Calculated properties

| Compound | Symmetry | System | Method | Remark | Computed smallest direct gap [eV] | experiment |
|---|---|---|---|---|---|---|
| ordered Hf0.5Ti0.5O2 | R-3m, #166 | - | PBE | - | 1.792 | - |
| HfZrN2I2 | - | sheet | PBE0@PBE | - | 3.756 | - |
| CdS | P63mc, #186 | P = 12 GPa | PBE | - | 1.488 | CdS (sphalerite, F-43m) at ambient pressure: band gap = 2.42 eV (298 K) |
| ordered Sn0.5Ge0.5N | I-42d, #122 | - | AM05 | doubtful: the gap is so narrow that the bands may be crossed or inverted | 0.638 | - |
| Ca2OF2 | Cmmm | - | HSEsol | - | 4.793 | - |
| Li2GaAlO4 | C2/m, #12 | - | LDA | - | 5.031 | - |
| CsLiMoO4 | F-43m, #216 | - | RPBE | - | 4.376 | optical gap = 4.2 eV (single crystal, optical absorption edge) |
| In2O3 | Pbca | +2.25% shear strain between [100] and [001] | PBEsol | - | 1.033 | unstrained In2O3 (cubic, Ia-3): band gap = 2.8 eV |
| Cd3Zn3Se2Te4 | P3m1, #156 | +3% [1-100] uniaxial strain, lateral dimensions fixed | PBE | - | 0.147 | - |
| 4H-SiC | P63mc | started as P63mc (form 1) | PBE | - | 3.343 | SiC (3C, F-43m): smallest direct gap = 6.0 eV (298 K) |
| InAlP2 | P-4m2 | -1.5% biaxial strain in the (001) plane, other dimensions held | PBEsol0 | doubtful: the step to a band edge, which was taken from another method's bands, may not hold here | 3.167 | Al0.5In0.5P (alloy, F-43m): smallest direct gap = 2.61 eV (film, 6e+17 carriers per cm³, p-type cladding layer in laser structure, photoreflectance) |
| BaCaF2Cl2 | P4mm | - | PBEsol | - | 4.881 | - |